Calculated properties

ScHfN$_{2}$ (No. 164); r²SCAN; shear modulus of elasticity: 141 GPa; Young's modulus of elasticity: 350 GPa
SiTeS (No. 9); r²SCAN; r2SCAN high-frequency relative permittivity: 6.57
CsSc$_{5}$Hf$_{2}$Se$_{6}$S$_{6}$ (No. 12); r2SCAN+rVV10; incompressibility: 34 GPa
Sr$_{4}$La$_{2}$Co$_{2}$TiO$_{11}$ (No. 71); r²SCAN; mass per unit volume: 5.79 g cm⁻³; decomposition energy ΔE$_{d}$ (compound minus competing phases): 17 meV atom⁻¹; crystal binding energy relative to isolated atoms: 5.93 eV/atom
NiIr2Ga2Ge2 (P4/mmm); r²SCAN; formation energy: -0.20 eV/atom
ScPt$_{5}$Ge (No. 123); r²SCAN; mass per unit volume: 15.93 g cm⁻³; decomposition energy ΔE$_{d}$ (compound minus competing phases): 133 meV atom⁻¹; crystal binding energy relative to isolated atoms: 5.91 eV/atom; DOS at the Fermi level: 0.32 per eV per atom
ordered BaHf$_{0.5}$Ti$_{0.5}$S$_{3}$ (No. 156); HSE; calculated smallest direct band-gap energy E$_{g}$,dir: 0.47 eV; calculated fundamental gap including spin–orbit effects: 0.48 eV
BaBeH2F2 (Pnma); G0W0 with spin-orbit coupling; calculated VBM–CBM gap: 7.31 eV
Cs16Li16Co7O27(BO3)(O2) (P1); r2SCAN+U; incompressibility: 39 GPa
cinnabar-type HgSe; r2SCAN+rVV10; volume: 26.1 Å^3/atom [observed: HgSe (F-43m): volume = 28.07 Å³/atom (diffraction)]
LaScGe (No. 62); r²SCAN; volume: 25.9 Å^3/atom
ordered Na$_{0.5}$Li$_{0.5}$NbTe$_{2}$ (No. 12); HSE; calculated VBM–CBM gap: 0.00 eV
PtV$_{26}$N$_{27}$ (No. 187); r²SCAN; magnetic moment per atom: 0.00 μB/atom
HfTi$_{3}$Ge$_{7}$TcF$_{32}$ (No. 8); r2SCAN+rVV10; mass per unit volume: 3.97 g cm⁻³; decomposition energy ΔE$_{d}$ (compound minus competing phases): 81 meV atom⁻¹; crystal binding energy relative to isolated atoms: 4.78 eV/atom
CaScHf$_{3}$N$_{5}$ (No. 12); r²SCAN; decomposition energy ΔE$_{d}$ (compound minus competing phases): 25 meV atom⁻¹; DOS at the Fermi level: 0.19 per eV per atom
Y$_{9}$Co$_{8}$Ga$_{7}$ (No. 6); r²SCAN; mass per unit volume: 6.48 g cm⁻³; decomposition energy ΔE$_{d}$ (compound minus competing phases): 124 meV atom⁻¹; crystal binding energy relative to isolated atoms: 4.32 eV/atom; DOS at the Fermi level: 0.60 per eV per atom